Q: What does HISS give for tetragonal CaLa$_4$Ag$_5$(110) surface [P4/mmm, tetragonal] (5.2 Å slab) (remark: doubtful: it includes the strain energy of another functional's geometry)?
A: The surface energy is 0.8 J/m2.

Task: estimate the MACE-MPA-0 (machine-learned potential) result for Zn substituting for Al in ZrAuAl2 [P4/mmm] (1 in 16).
Answer: substitution energy 0.4 eV

Q: What does r2SCAN give for tetragonal PtNi$_2$(001) surface [I4$_1$/amd, tetragonal] (22.0 Å slab)?
A: The surface energy is 2.1 J/m2.

Q: What does PBEsol give for rhombohedral Co$_2$NiCu$_2$(10$\bar{1}$1) surface [R$\bar{3}$m, rhombohedral] (6.4 Å slab)?
A: The net magnetic moment is 0.8 μB/atom.

Q: What does HSE06 give for a neutral La vacancy in Sr2LaMn2O7 [I4mm] (48-atom cell, from the pure elements) (remark: doubtful: it includes the strain energy of another functional's geometry)?
A: The formation energy is 8.7 eV.

Q: What does r2SCAN give for orthorhombic Sr$_4$Fe$_4$O$_{11}$ [Cmmm, orthorhombic] (remark: not the ground state)?
A: The density of states within about 0.4 eV of the Fermi level is 0.185 states/eV per atom, the spin polarisation near the Fermi level is -41.28 % and the largest spin moment on one atom is 3.744 μB.
As measured, Sr4Fe4O11 (Cmmm) has an ordered moment of 3.55 μB (orthorhombic oxygen-vacancy-ordered perovskite, powder, for Fe, neutron diffraction).

Q: What does PBEsol give for trigonal FeCo$_3$(10$\bar{1}$0) surface [P$\bar{3}$m1, trigonal] (8.5 Å slab) (remark: doubtful)?
A: The work function is 4.8 eV.

Task: estimate the MACE-MPA-0 (machine-learned potential) result for bromine substituting for selenium (BrSe) in monoclinic Cu$_2$CdSnS$_2$Se$_2$ [C2, monoclinic] (sublattice concentration 1/8).
Answer: substitution energy 0.0 eV

Task: estimate the HSE06 result for tetragonal WMo$_2$Ga [P4$_2$/mmc, tetragonal].
Answer: volume 15 Å³/atom

Task: estimate the r2SCAN+SOC result for the (001) surface of SiSn [I213] (3.6 Å film, hydrogen-capped).
Answer: electron affinity 3.1 eV

Task: estimate the mBEEF result for orthorhombic FrLi$_2$P [Pmmn, orthorhombic].
Answer: mean electron effective mass 0.26 m_e

Q: What does PBEsol give for a neutral Ir-on-Ge antisite (site 3 of 3) in La2Ir3RhGe4 [P-4m2] (30-atom cell, from the pure elements)?
A: The formation energy is 2.1 eV.

Task: estimate the HSE06 result for tetragonal Ti$_4$IrCu(110) surface [P4/mmm, tetragonal] (8.5 Å slab).
Answer: density of states within about 0.2 eV of the Fermi level 0.547 states/eV per atom

Q: What does PBEsol give for trigonal Ba$_6$Mg$_6$As$_5$PH$_6$ [P31m, trigonal]?
A: The formation energy is -0.9 eV/atom.

Q: What does PBEsol+DMFT give for monoclinic SrFeO$_2$Cl [C2/m, monoclinic] (remark: not the ground state)?
A: The largest lasting moment of a d shell in the paramagnet is 4.712 μB and the largest instantaneous moment of a d shell is 4.738 μB.

Q: What does HISS give for monoclinic In$_8$Sn$_3$(110) surface [C2/m, monoclinic] (8.7 Å slab)?
A: The density of states within about 0.2 eV of the Fermi level is 0.292 states/eV per atom.

Q: What does MS-PBEl give for monoclinic Pt$_2$NiCuAl$_6$ [Cm, monoclinic]?
A: The density of states within about 0.4 eV of the Fermi level is 0.206 states/eV per atom.

Task: estimate the PET-OMAD-S (machine-learned potential) result for monoclinic Ta$_2$Re$_3$W$_2$ [Cm, monoclinic].
Answer: shear modulus (Hill average) 109.1 GPa, Young's modulus (Hill average) 290.9 GPa, highest zone-centre vibration of the computed cell 200.4 cm⁻¹, energy of mixing from Ta2W5 and Ta2Re5 in the C2/m structure -54.69 meV/atom, Poisson's ratio (Hill average) 0.333 and longitudinal speed of sound in a polycrystal 4.733 km/s

Q: What does r2SCAN+SOC give for tetragonal Li$_2$AuSn$_2$(001) surface [I4$_1$/amd, tetragonal] (9.8 Å slab) (remark: doubtful)?
A: The density of states within about 0.2 eV of the Fermi level is 0.463 states/eV per atom.

Task: estimate the LDA result for the neutral arsenic vacancy (VAs) (site 2 of 4) in rhombohedral Ga$_7$P$_3$As$_4$ [R3m, rhombohedral] (42-atom supercell, elemental reference states) (remark: doubtful: it includes the strain energy of another functional's geometry).
Answer: formation energy 3.3 eV

Task: estimate the HSE06 result for arsenic substituting for silicon (AsSi) in cubic Sc$_4$Si$_3$ [I$\bar{4}$3d, cubic] (sublattice concentration 1/12).
Answer: density of states within about 0.4 eV of the Fermi level 0.486 states/eV per atom

Q: What does r2SCAN+SOC give for orthorhombic La$_3$Pt$_3$P$_2$(001) surface [Cmcm, orthorhombic] (7.7 Å slab)?
A: The density of states within about 0.2 eV of the Fermi level is 0.601 states/eV per atom.

Task: estimate the PBEsol result for Pb substituting for Mn in Na3Mn2SbO6 [C2/m] (1 in 6).
Answer: substitution energy 1.7 eV

Task: estimate the PBEsol result for Co substituting for Nb in NbAu2 [P6/mmm] (1 in 9) (remark: doubtful).
Answer: net spin moment of the cell 2.142 μB